compound	space group	system	method	calculated band gap [eV]	experimental value
Sn2ZnSr2OS6	P-421m	-	vdW-DF2	1.5	band gap 3.52 eV (tetragonal)
mullite-type Fe4Bi2O9	-	-	r²SCANh	3.0	optical gap 2.13 eV (mullite-type, powder, direct transition, calcined above 873 K, diffuse reflectance)
Mn2BaAs2	I4/mmm	-	HSE06+D3	0.9	band gap 0.86 eV (single crystal, infrared transmission)
Pb3(B3O7)(NO3)	Pnma	on the r2SCAN structure	PBE0	5.2	-
rutile MnF2	P42/mnm	on the r2SCAN+U structure	G₀W₀@HSE06 with spin-orbit coupling	7.2	band gap 9.0 eV (rutile)
CdCl2-type FeCl2	-	-	HSEsol	3.4	-
Cd3Cs2Te4	Ibam	at the r2SCAN+rVV10 geometry	r²SCANh	2.7	band gap 2.45 eV (single crystal, direct, undoped)
rock-salt CdO	-	-	r²SCANh	0.8	optical gap 2.5 eV